Simulation summary

* lithium strontium tantalum oxide LiSr3TaO6 (R-3c), Mg substitutional on Li (Mg_Li), 1 in 4: r²SCAN theoretical widest DOS gap near the Fermi level EF 4.278 eV, theoretical occupied-unoccupied gap 0.000 eV
* RbMnO4 (Pnma), Re substituting for Mn, 1 in 4: HSE theoretical widest DOS gap near the Fermi level EF 3.699 eV, theoretical occupied-unoccupied gap 3.699 eV
* thortveitite-type scandium pyrogermanate (C2/m): AM05 theoretical widest DOS gap near the Fermi level EF 4.464 eV, theoretical occupied-unoccupied gap 4.464 eV
* CdSiP2 (I-42d): DD-r²SCANH theoretical widest DOS gap near the Fermi level EF 2.103 eV, theoretical occupied-unoccupied gap 2.103 eV; vs expt.: band gap = 2.2 eV
* lutetium oxybromide, Te substitutional on Br (Te_Br) in a sheet, 12.5% Te: WC (remark: doubtful: the moment doesn't fit the electron count, so bands are partly filled on this k-mesh) theoretical widest DOS gap near the Fermi level EF 1.994 eV, theoretical occupied-unoccupied gap 0.000 eV
* Sb2SeTe2 (P-1), neutral Sb vacancy (next to 1 Se and 5 Te), 30-atom cell: r²SCAN+D3(BJ) theoretical widest DOS gap near the Fermi level EF 0.429 eV, theoretical occupied-unoccupied gap 0.000 eV; vs expt.: undoped Sb2SeTe2 (R-3m): band gap = 0.34 eV (296 K, optical transmission)
* TaVO5 (Pnma), Nb substituting for Ta, 1 in 4: DD-r²SCANH theoretical widest DOS gap near the Fermi level EF 4.065 eV, theoretical occupied-unoccupied gap 4.065 eV
* rhodium cobalt antimonide RhCo3Sb12 (R-3), Bi substitutional on Sb (Bi_Sb) (next to 1 Co, 1 Rh and 2 Sb), 1 in 24: HSE theoretical widest DOS gap near the Fermi level EF 0.421 eV, theoretical occupied-unoccupied gap 0.421 eV